Simulation summary

Mg₂Er Laves phase by HSE06 -> DOS near E_F (about ±0.4 eV) 0.767 states/eV per atom, near-E_F spin polarization 12.87 %, maximum spin magnetic moment on a single atom 3.201 μ_B [observed: ordered moment 7.6 μB (for Er, 3.7 K, neutron powder diffraction)]
BaIrGaO₆ (P312), neutral H in an interstitial position, 27 atoms per supercell by vdW-DF2 -> DOS near E_F (about ±0.4 eV) 0.550 states/eV per atom
Mg3Y3Pt2Al (P31m) by GGA-PBEsol -> DOS near E_F (about ±0.4 eV) 0.678 states/eV per atom
half-Heusler NiMnSb (F-43m), neutral Sb interstitial, 24-atom cell by LDA -> DOS near E_F (about ±0.4 eV) 0.498 states/eV per atom, near-E_F spin polarization 1.78 %, total magnetic moment per cell 29.31 μ_B, maximum spin magnetic moment on a single atom 3.752 μ_B
Mg₃Y₃IrZn₂ (P31m) by r2SCAN+SOC -> DOS near E_F (about ±0.4 eV) 0.890 states/eV per atom
MgLa₂MoO₆ (R3̄), neutral O vacancy, 30 atoms per supercell by LDA -> DOS near E_F (about ±0.4 eV) 0.731 states/eV per atom, total magnetic moment per cell 0.007 μ_B, maximum spin magnetic moment on a single atom 0.004 μ_B
Ti₃MoCo₂Si₃ (Amm2), Nb on the Ti site (site 2 of 2), sublattice concentration 1/12 by r²SCAN -> DOS near E_F (about ±0.4 eV) 0.532 states/eV per atom
L1₂-ordered Pt₃Ag, Mg on the Pt site, sublattice concentration 1/24 by r2SCAN-L -> DOS near E_F (about ±0.4 eV) 0.832 states/eV per atom